How well do first-principles methods describe Mn3(SeO3)3·H2O (P-1)?

Volume: calculated: r2SCAN+U 14.19 Å³/atom | measured: 14.10 Å³/atom (diffraction)
Néel temperature: calculated: r2SCAN+U 8.4 K | measured: 15 K (roughly, by magnetic susceptibility and neutron diffraction)
Curie-Weiss temperature: calculated: r2SCAN+U -41 K | measured: -52 K (from a fit above 100 K, by magnetic susceptibility)